Simulation summary

- CsLiZnTe2 (cesium lithium zinc telluride) (I-4m2): r²SCAN+rVV10 average sound velocity vm 1.99 km s⁻¹, fastest elastic wave speed in any crystal direction 3.29 km s⁻¹, lowest elastic wave velocity along any direction 1.59 km s⁻¹, polycrystalline acoustic impedance 15.2 MRayl, Cahill minimum thermal conductivity κ_min at 300 K 0.37 W m⁻¹ K⁻¹
- orthorhombic MgSiN2 (Pna21): DFT (r2SCAN) average sound velocity vm 6.65 km s⁻¹, fastest elastic wave speed in any crystal direction 10.96 km s⁻¹, lowest elastic wave velocity along any direction 5.22 km s⁻¹, polycrystalline acoustic impedance 32.6 MRayl, Cahill minimum thermal conductivity κ_min at 300 K 1.63 W m⁻¹ K⁻¹; vs experiment: mean speed of sound = 6.65 km/s (polycrystal)
- ZnIn2SnO6 (zinc indium tin oxide) (Ibca): DFT (r2SCAN) average sound velocity vm 3.46 km s⁻¹, fastest elastic wave speed in any crystal direction 6.24 km s⁻¹, lowest elastic wave velocity along any direction 2.75 km s⁻¹, polycrystalline acoustic impedance 41.6 MRayl, Cahill minimum thermal conductivity κ_min at 300 K 1.09 W m⁻¹ K⁻¹
- KAuSe2 (potassium gold selenide) (P4/mbm): DFT (r2SCAN) average sound velocity vm 1.52 km s⁻¹, fastest elastic wave speed in any crystal direction 4.10 km s⁻¹, lowest elastic wave velocity along any direction 1.16 km s⁻¹, polycrystalline acoustic impedance 15.5 MRayl, Cahill minimum thermal conductivity κ_min at 300 K 0.33 W m⁻¹ K⁻¹
- AgNi2TeO6 (P1): r²SCAN+U average sound velocity vm 3.21 km s⁻¹, fastest elastic wave speed in any crystal direction 6.47 km s⁻¹, lowest elastic wave velocity along any direction 2.35 km s⁻¹, polycrystalline acoustic impedance 38.7 MRayl, Cahill minimum thermal conductivity κ_min at 300 K 1.09 W m⁻¹ K⁻¹
- Sc2TaC2 (P-3m1): DFT (r2SCAN) (remark: metallic, and in good metals electrons carry most of the heat) average sound velocity vm 3.87 km s⁻¹, fastest elastic wave speed in any crystal direction 7.27 km s⁻¹, lowest elastic wave velocity along any direction 2.65 km s⁻¹, polycrystalline acoustic impedance 41.7 MRayl, Cahill minimum thermal conductivity κ_min at 300 K 1.07 W m⁻¹ K⁻¹
- CuBS2 (I-42d): DFT (r2SCAN) average sound velocity vm 4.54 km s⁻¹, fastest elastic wave speed in any crystal direction 7.73 km s⁻¹, lowest elastic wave velocity along any direction 3.33 km s⁻¹, polycrystalline acoustic impedance 29.7 MRayl, Cahill minimum thermal conductivity κ_min at 300 K 1.20 W m⁻¹ K⁻¹
- Sm2MnTiO6 (samarium manganese titanium oxide) (P21/c): r²SCAN+U average sound velocity vm 3.75 km s⁻¹, fastest elastic wave speed in any crystal direction 6.65 km s⁻¹, lowest elastic wave velocity along any direction 2.94 km s⁻¹, polycrystalline acoustic impedance 43.4 MRayl, Cahill minimum thermal conductivity κ_min at 300 K 1.15 W m⁻¹ K⁻¹
- rutile GeO2: DFT (r2SCAN) average sound velocity vm 5.33 km s⁻¹, fastest elastic wave speed in any crystal direction 9.71 km s⁻¹, lowest elastic wave velocity along any direction 3.38 km s⁻¹, polycrystalline acoustic impedance 52.9 MRayl, Cahill minimum thermal conductivity κ_min at 300 K 1.61 W m⁻¹ K⁻¹
- Ca(N3)2 (Fddd): DFT (r2SCAN) average sound velocity vm 3.72 km s⁻¹, fastest elastic wave speed in any crystal direction 7.54 km s⁻¹, lowest elastic wave velocity along any direction 2.79 km s⁻¹, polycrystalline acoustic impedance 13.9 MRayl, Cahill minimum thermal conductivity κ_min at 300 K 1.10 W m⁻¹ K⁻¹
- orthorhombic InVO4: DFT (r2SCAN) average sound velocity vm 3.43 km s⁻¹, fastest elastic wave speed in any crystal direction 6.78 km s⁻¹, lowest elastic wave velocity along any direction 2.79 km s⁻¹, polycrystalline acoustic impedance 26.3 MRayl, Cahill minimum thermal conductivity κ_min at 300 K 1.01 W m⁻¹ K⁻¹